First-principles data

We ran PBEsol+D3(BJ) on MgZn3O4 (I4/mmm, tetragonal) (remark: doubtful: it includes the strain energy of another functional's geometry) and found that its formation energy is -1.8 eV per atom.
When VWRhPt (Pmmm) is calculated with GAM, the bulk modulus is 253 GPa.
When PtZn2Ge (P6_3/mmc, hexagonal) is calculated with PET-OMat-S (machine-learned potential), the bulk modulus is 108 GPa.
When cesium nitrite (Imm2, orthorhombic) is calculated with AM05 (remark: doubtful), the hole mass (harmonic mean over directions) is 2.798 m_e.
When hexagonal Gd2O3 (P-3m1) (-3.6% biaxial strain in the (10-10) plane, other dimensions held) is calculated with DFT-HSE06, the lowest optical phonon at the zone centre (negative if imaginary) is 115.7 cm⁻¹.
When BaPt2As (I-42d, tetragonal) (at a pressure of 1 GPa) is calculated with BEEF-vdW, the volume is 28 Å³ per atom.
We ran PET-OMAD-S+D3(BJ) (machine-learned potential) on InPS3Se (P1, triclinic) (under uniaxial strain of +1.5% in the [001] direction) and found that its volume is 23 Å³ per atom.
When CaBi2SO3 (Cm, monoclinic) is calculated with SevenNet-0 (machine-learned potential) (remark: doubtful: the cell and its end members may not have kept one structure), the energy of mixing from CaBi2O4 and CaBi2S4 in the C2/m structure is 48.15 meV/atom.
When HfIrCu (Cmcm, orthorhombic) ((010) plane strained biaxially by -0.8%) is calculated with AM05, the volume is 16 Å³ per atom.
We ran GFN1-xTB (tight binding) on titanium (P6/mmm, hexagonal) and found that its lowest optical phonon at the zone centre (negative if imaginary) is -48.76 cm⁻¹.
We ran DFT-PBEsol on Pt4TiGa3Ge4 (P-43m) (remark: without LO-TO splitting) and found that its highest zone-center phonon frequency is 271 cm⁻¹.
We ran DFT-r2SCAN on Al2BAs3 (P3m1) (+3% biaxial strain in the (0001) plane) and found that its energy relative to the unstrained cell is 18.92 meV/atom and its mean in-plane stress, positive in tension is 4.846 GPa.
When Hg8SeTe7 (P-4m2, tetragonal) is calculated with DFT-PBEsol (remark: without LO-TO splitting), the highest zone-center phonon frequency is 153 cm⁻¹.
We ran DFT-r2SCAN on La4S2TeSeH4 (C2/m) (+0.8% biaxial strain in the (001) plane) and found that its calculated smallest direct gap is 2.455 eV.
We ran PET-OMAD-S (machine-learned potential) on Ta4Au (Fmmm, orthorhombic) ((010) plane strained biaxially by -2%) (remark: without LO-TO splitting) and found that its highest zone-center phonon frequency is 171 cm⁻¹.
When TiMoSi2C4 (P3m1) (at 12 GPa) is calculated with DFT-PBEsol, the volume is 11 Å³ per atom.
We ran DFT-r2SCAN on L10 PtCd and found that its density is 15.01 g/cm³, its mean distance to the nearest neighbour is 2.848 Å, its lattice constant a is 2.979 Å, its lattice constant c is 3.833 Å and its mean distance from the Cd site to its 12 nearest neighbours is 2.892 Å.
We ran DFT-PBEsol on PdCd (Pm-3m, cubic) and found that its volume is 17 Å³ per atom. Measurements on PdCd (P4/mmm) find a volume of 16.64 Å³/atom (diffraction).
We ran DSH on RbScGeCl6 (P312, trigonal) ((10-10) plane strained biaxially by -1.5%) and found that its calculated band gap is 6.3 eV.
When TiCo7 (Fm-3m, cubic) (at the lattice parameters of TiRh7) is calculated with MACE-MPA-0 (machine-learned potential) (remark: without LO-TO splitting), the highest zone-center phonon frequency is 148 cm⁻¹.
When Sn7Ge6Si3 (Pm, monoclinic) is calculated with DFT-r2SCAN, the lattice constant a is 5.954 Å, the lattice constant b is 4.236 Å, the lattice constant c is 17.28 Å, the density is 5.148 g/cm³, the mean distance to the nearest neighbour is 2.548 Å and the β of the conventional cell is 90.04 °.
We ran DFT-r2SCAN on Cs2GeF2Cl4 (I4/mmm, tetragonal) (at a pressure of 2 GPa) and found that its mean electronic relative permittivity is 2.666, its long-wavelength refractive index (mean over directions) is 1.633 and its birefringence (extraordinary less ordinary index) is -0.065.
We ran DFT-HSE06 on ScPdAg (I4mm, tetragonal) (at the lattice parameters of ScAuAg) and found that its calculated band gap is 0.0 eV.
We ran SOGGA on Hf2AlC MAX phase (P63/mmc) and found that its density of states within about 0.2 eV of the Fermi level is 0.287 states/eV per atom.
We ran PET-OMAD-S+D3(BJ) (machine-learned potential) on TiSiC2 (P6_3mc, hexagonal) (at a pressure of 10 GPa) and found that its volume is 11 Å³ per atom.
We ran DFT-r2SCAN on WMoO4 (Cmmm, orthorhombic) and found that its volume is 11 Å³ per atom.
When Ta2Co (I4/mcm) (-2% biaxial strain in the (110) plane) is calculated with r2SCAN+SOC (remark: doubtful: the average over energy may be far from the value at the Fermi level itself, and can even change the other way), the density of states within about 0.2 eV of the Fermi level is 0.798 states/eV per atom.
We ran WC on Li6YLuAs4 (C2/m) (remark: doubtful: it includes the strain energy of another functional's geometry) and found that its formation energy is -1.0 eV per atom.
We ran MS-PBEl on Ca2HfZrAs4 (P2/m) and found that its calculated band gap is 0.0 eV.
When BeZn5O6 (P31m, trigonal) is calculated with TASK, the hole mass (harmonic mean over directions) is 0.961 m_e.
We ran r2SCAN+rVV10 on RuPd5 (P-62m, hexagonal) and found that its volume is 14 Å³ per atom.
We ran DFT-r2SCAN on CSi3 (P2/m, monoclinic) and found that its volume is 14 Å³ per atom.